Simulation summary

ZrAg3 (space group Pm-3m, cubic), on the lattice of VAg3 by PBEsol -> theoretical band-gap energy 0.00 eV
MgZn4SeTe4 (space group R3m) by HSE06 -> theoretical band-gap energy 1.65 eV
TiMoTaC3 (space group P3m1, trigonal), -1% uniaxial strain along [0001] by HSEsol -> theoretical band-gap energy 0.00 eV
TiTa3Co7Cu (space group P3m1, trigonal) by PBEsol+DMFT -> theoretical band-gap energy 0.00 eV
C4N4O4Sn (space group P2_1/c, monoclinic) by B3LYP -> theoretical band-gap energy 5.86 eV
Ti2SnPtS8 (space group P3m1, trigonal) by MN15 -> theoretical band-gap energy 2.47 eV
Y5Zr3N8 (space group R-3m, rhombohedral) by r2SCAN -> theoretical band-gap energy 0.00 eV
Ta4B3P (space group R-3m, rhombohedral), on the lattice of Ta4C3P by r2SCAN -> theoretical band-gap energy 0.00 eV
wurtzite zinc telluride, -2% uniaxial strain along [11-20] by r2SCAN -> theoretical band-gap energy 1.77 eV [experiment: ZnTe (P63mc): band gap = 2.3 eV (nanostructure, micro-photoluminescence of single nanowires at room temperature)]
Pd2GeS6 (space group C2/m, monoclinic) by TM -> theoretical band-gap energy 0.53 eV
RbScI4O12 (space group C2, monoclinic) by M06-HF -> theoretical band-gap energy 11.30 eV
NbRe2S2Se4 (space group P3m1, trigonal) by r2SCAN+rVV10 -> theoretical band-gap energy 0.00 eV